When CaMn3Pt4O12 (space group Immm) is calculated with PBE+U, the lattice parameter along the a axis is 7.708 Å, the unit-cell parameter b is 7.745 Å and the lattice parameter c is 7.750 Å.

We ran r2SCAN on YIn$_{4}$N$_{5}$ (space group I4/m, tetragonal) (-0.75% (001) biaxial strain) and found that its lattice parameter along the a axis is 7.349 Å, its lattice parameter c is 4.808 Å, its calculated density is 7.907 g/cm3, its average nearest-neighbor distance is 2.274 Å, its min. In–1NN distance is 2.254 Å and its longest In–neighbour distance in the first coordination sphere is 2.405 Å.

When hcp Ag (space group P6$_{3}$/mmc, hexagonal) is calculated with PBEsol, the lattice parameter along the a axis is 2.849 Å, the lattice parameter c is 4.736 Å, the calculated density is 10.76 g/cm3 and the average nearest-neighbor distance is 2.849 Å. In the lab, it shows a = 2.93, c = 4.79 Å (diffraction). In the lab, Ag (cubic, Fm-3m) shows a density of 10.49 g/cm³.

When Ba₃Mg₂ZnB₃O₉F₃ (space group R3) is calculated with PBE, the lattice parameter along the a axis is 8.958 Å, the lattice parameter c is 12.70 Å, the calculated density is 4.288 g/cm3 and the average nearest-neighbor distance is 1.764 Å.

When BaB$_{2}$ZrO$_{6}$ (space group R$\bar{3}$, rhombohedral) (-1% (0001) biaxial strain) is calculated with PBEsol, the lattice parameter along the a axis is 5.120 Å, the lattice parameter c is 17.15 Å, the calculated density is 4.429 g/cm3, the average nearest-neighbor distance is 1.582 Å, the min. Zr–1NN distance is 2.076 Å and the longest Zr–neighbour distance in the first coordination sphere is 2.076 Å.

When InGaAl2O6 (space group R3) (+1% biaxial strain in the (0001) plane) is calculated with PBE, the lattice parameter along the a axis is 5.134 Å, the lattice parameter c is 13.49 Å, the calculated density is 5.412 g/cm3, the average nearest-neighbor distance is 1.949 Å, the min. In–1NN distance is 2.109 Å and the longest In–neighbour distance in the first coordination sphere is 2.298 Å.

We ran PBEsol on PbGe$_{3}$Se$_{4}$ (space group Cm, monoclinic) (+1% (010) biaxial strain) and found that its lattice parameter along the a axis is 11.62 Å, its unit-cell parameter b is 8.020 Å, its lattice parameter c is 4.116 Å, its calculated density is 6.416 g/cm3, its average nearest-neighbor distance is 2.693 Å and its min. Se–1NN distance is 2.632 Å.

When MgZn$_{7}$S$_{6}$Se$_{2}$ (space group P3m1, trigonal) is calculated with r2SCAN, the lattice parameter along the a axis is 3.882 Å, the lattice parameter c is 25.40 Å, the calculated density is 4.169 g/cm3 and the average nearest-neighbor distance is 2.354 Å.

We ran PBE on Hf3CrMn2 (space group Fd-3m) and found that its lattice parameter along the a axis is 11.66 Å.

When VTiSi$_{2}$ (space group Cmmm, orthorhombic) (+3% axial strain in the [001] direction) is calculated with r2SCAN, the lattice parameter along the a axis is 3.413 Å, the unit-cell parameter b is 4.184 Å, the lattice parameter c is 7.656 Å, the calculated density is 4.709 g/cm3, the average nearest-neighbor distance is 2.536 Å and the min. Si–1NN distance is 2.507 Å.

We ran PBE on Cu$_{2}$ZnO$_{4}$ (space group I4$_{1}$/amd, tetragonal) and found that its lattice parameter along the a axis is 5.496 Å, its lattice parameter c is 10.81 Å, its calculated density is 5.217 g/cm3, its average nearest-neighbor distance is 1.882 Å, its min. Cu–1NN distance is 1.864 Å and its longest Cu–neighbour distance in the first coordination sphere is 1.864 Å.

We ran PBEsol on NaBaZrBiO6 (space group F-43m) and found that its lattice parameter along the a axis is 8.316 Å, its calculated density is 6.427 g/cm3 and its average nearest-neighbor distance is 2.243 Å.

When wurtzite InAs (space group P63mc) (+1% uniaxial strain along [1-100]) is calculated with PBE, the lattice parameter along the a axis is 4.397 Å, the lattice parameter c is 7.164 Å, the calculated density is 5.291 g/cm3, the average nearest-neighbor distance is 2.681 Å, the min. As–1NN distance is 2.681 Å and the longest As–neighbour distance in the first coordination sphere is 2.688 Å. Experimentally, unstrained InAs (cubic -43m, F-43m) has a density of 5672 kg/m³, or 5.672 g/cm³. Experimentally, unstrained InAs (wurtzite, P63mc) has a = 4.274 Å.

When spinel ZnCr$_{2}$S$_{4}$ is calculated with PBEsol, the lattice parameter along the a axis is 9.880 Å, the calculated density is 4.099 g/cm3 and the average nearest-neighbor distance is 2.332 Å. When it is measured, a = 9.983 Å (spinel) and the density is 4.04 g/cm³ (kalininite).

We ran PBEsol on RbCuTiN2 (space group P-4m2) (-0.75% uniaxial strain along [001]) and found that its lattice parameter along the a axis is 3.567 Å, its lattice parameter c is 6.372 Å, its calculated density is 4.606 g/cm3, its average nearest-neighbor distance is 2.184 Å, its min. Cu–1NN distance is 2.010 Å and its longest Cu–neighbour distance in the first coordination sphere is 2.010 Å.

When La$_{4}$HfTi$_{3}$O$_{14}$ (space group R$\bar{3}$m, rhombohedral) (-1.2% (0001) biaxial strain) is calculated with PBE, the lattice parameter along the a axis is 7.381 Å, the lattice parameter c is 18.49 Å, the calculated density is 6.293 g/cm3, the average nearest-neighbor distance is 2.078 Å, the min. O–1NN distance is 1.985 Å and the longest O–neighbour distance in the first coordination sphere is 2.281 Å.

We ran PBE+U on Sr$_{2}$Cr$_{2}$Ti$_{4}$O$_{13}$ (space group C2/m, monoclinic) and found that its lattice parameter along the a axis is 14.90 Å, its unit-cell parameter b is 3.871 Å, its lattice parameter c is 9.285 Å and its interaxial angle β in the conventional cell is 98.80 °.

When Zn$_{5}$S$_{4}$Se (space group I$\bar{4}$m2, tetragonal) (-2.4% (001) biaxial strain) is calculated with r2SCAN, the lattice parameter along the a axis is 3.758 Å, the lattice parameter c is 27.95 Å, the calculated density is 4.493 g/cm3, the average nearest-neighbor distance is 2.333 Å, the min. Se–1NN distance is 2.414 Å and the longest Se–neighbour distance in the first coordination sphere is 2.414 Å.

When Pd2Se3S (space group P21) (-1.5% biaxial strain in the (001) plane) is calculated with rev-vdW-DF2, the lattice parameter along the a axis is 5.797 Å, the unit-cell parameter b is 5.701 Å, the lattice parameter c is 7.566 Å, the calculated density is 6.399 g/cm3, the average nearest-neighbor distance is 2.363 Å and the min. Se–1NN distance is 2.273 Å.

When Cr$_{3}$Pd$_{5}$Pb$_{2}$ (space group R$\bar{3}$m, rhombohedral) is calculated with PBE, the lattice parameter along the a axis is 4.579 Å and the lattice parameter c is 56.64 Å.

When Bi$_{3}$AlO$_{6}$ (space group R3, rhombohedral) (-3% (0001) biaxial strain) is calculated with PBE, the lattice parameter along the a axis is 5.651 Å, the lattice parameter c is 15.62 Å, the calculated density is 8.650 g/cm3, the average nearest-neighbor distance is 2.061 Å, the min. O–1NN distance is 1.921 Å and the longest O–neighbour distance in the first coordination sphere is 1.998 Å.

We ran PBEsol on ZrTiSiGe (space group Pmm2, orthorhombic) (+1.5% axial strain in the [100] direction) and found that its lattice parameter along the a axis is 3.824 Å, its unit-cell parameter b is 3.796 Å, its lattice parameter c is 4.568 Å, its calculated density is 6.005 g/cm3, its average nearest-neighbor distance is 2.694 Å and its min. Ge–1NN distance is 2.694 Å.

When NbMo3N4 (space group P-3m1) is calculated with r2SCAN, the lattice parameter along the a axis is 2.871 Å, the lattice parameter c is 11.43 Å, the calculated density is 8.887 g/cm3 and the average nearest-neighbor distance is 2.183 Å.

We ran PBEsol on ZrTiO$_{4}$ (space group Cmmm, orthorhombic) and found that its lattice parameter along the a axis is 6.641 Å, its unit-cell parameter b is 6.707 Å, its lattice parameter c is 3.108 Å, its calculated density is 4.873 g/cm3, its average nearest-neighbor distance is 1.986 Å and its min. Ti–1NN distance is 1.953 Å. When ZrTiO4 (orthorhombic, Pbcn) is measured, the density is 5.15 g/cm³ (theoretical density from unit cell).